Computed values

Q: What does PET-OMAD-S+D3(BJ) (machine-learned potential) give for C2N4O4S3 (space group C2/c)?
A: The lowest optical phonon at the zone centre (negative if imaginary) is 37.67 cm⁻¹.

Q: What does r2SCAN+rVV10 give for Hf4SnS8Te2 (space group P3m1, trigonal)?
A: The volume is 24.2 Å³/atom.

Q: What does BEEF-vdW give for RuPd3Ni2Si3 (space group Amm2, orthorhombic)?
A: The calculated band gap is 0.00 eV.

Q: What does MS-PBEl give for CsCl-type VRu (at 12 GPa)?
A: The volume is 12.8 Å³/atom.
As measured, VRu (Pm-3m) at ambient pressure has a volume of 13.50 Å³/atom (diffraction).

Task: estimate the HSE06 result for Ba2InTe4 (space group P21/m, monoclinic) (remark: doubtful: it includes the strain energy of another functional's geometry).
Answer: formation energy -1.32 eV/atom

Q: What does MACE-MPA-0 (machine-learned potential) give for LiGaGeO4 (space group I-4, tetragonal) (remark: without LO-TO splitting)?
A: The highest zone-center phonon is 749 cm-1.

Task: estimate the PBEsol result for UPSe (space group P4/nmm, tetragonal) (+2.4% uniaxial strain along [001]).
Answer: lattice constant a 3.800 Å, lattice constant c 8.287 Å, density 9.655 g/cm³, mean distance to the nearest neighbour 2.788 Å, shortest distance from U to its first shell of neighbours 2.838 Å and longest distance from U to its first shell of neighbours 3.121 Å
As measured, unstrained UPSe (ZrSiS type, P4/nmm) has a = 3.951, c = 8.185 Å.

Q: What does r2SCAN give for Y4SiO8 (space group C2/m, monoclinic)?
A: The volume is 13.7 Å³/atom.